DD-r2SCANH run on triclinic Bi4Pb7Se13 [P-1], neutral Se vacancy (site 7 of 7), 48-site supercell finished: calculated max. energy gap near EF = 0.617 eV, calculated HOMO-LUMO gap = 0.617 eV; vs experimental value: undoped Bi4Pb7Se13 (C2/m): band gap 0.23 eV (diffuse reflectance)
r2SCAN+rVV10 run on gunningite (H2O5SZn), neutral Zn-on-S antisite defect, 36-site supercell finished: calculated max. energy gap near EF = 3.495 eV, calculated HOMO-LUMO gap = 0.890 eV
DD-RSH-CAM run on tetragonal FK3O4Se [I4/mcm], H at the F position, on 1 of 4 sublattice sites finished: calculated max. energy gap near EF = 6.408 eV, calculated HOMO-LUMO gap = 6.408 eV
RS-DDH run on tetragonal AlInMgTe4 [I-4] finished: calculated max. energy gap near EF = 2.168 eV, calculated HOMO-LUMO gap = 2.168 eV
HSE03 run on orthorhombic copper zinc silicon sulfide finished: calculated max. energy gap near EF = 2.421 eV, calculated HOMO-LUMO gap = 2.421 eV; vs experimental value: band gap 2.97 eV (wurtz-stannite, 300 K, indirect)
HSE06 run on wurtz-stannite Cu2HgSe4Si, Te at the Hg position, on 1 of 4 sublattice sites finished: calculated max. energy gap near EF = 0.497 eV, calculated HOMO-LUMO gap = 0.497 eV, total magnetic moment per cell = 2 μ_B, maximum local spin moment = 0.565 μ_B
HSE06 run on InGa3As4 [P3m1] finished: calculated max. energy gap near EF = 0.770 eV, calculated HOMO-LUMO gap = 0.770 eV; vs experimental value: In0.25Ga0.75As (alloy, F-43m): band gap 1.18 eV (film, strained on GaAs, optical measurement)
MN15 run on Rb4CdCl6 [R-3c] finished: calculated max. energy gap near EF = 6.487 eV, calculated HOMO-LUMO gap = 6.487 eV
optPBE-vdW run on monoclinic FeNa4O3 [Cc], neutral Na vacancy (site 1 of 4), 32-site supercell finished: calculated max. energy gap near EF = 0.451 eV, calculated HOMO-LUMO gap = 0.000 eV
evGW0@r2SCAN run on M'-type yttrium tantalate, Sc at the Ta position, on 1 of 4 sublattice sites finished: calculated max. energy gap near EF = 3.877 eV, calculated HOMO-LUMO gap = 1.893 eV; vs experimental value: YTaO4 (P2/c): optical gap 5.1 eV (at an unstated temperature, from absorption and luminescence, on a powder)
HSE06+D3(BJ) run on orpiment (arsenic(III) sulfide) finished: calculated max. energy gap near EF = 2.755 eV, calculated HOMO-LUMO gap = 2.755 eV; vs experimental value: band gap 2.5 eV (monoclinic)
HSE06 run on rhombohedral Al5As4Ga3Sb4 [R3m], Si at the Sb position (site 4 of 4), on 1 of 12 sublattice sites finished: calculated max. energy gap near EF = 0.485 eV, calculated HOMO-LUMO gap = 0.000 eV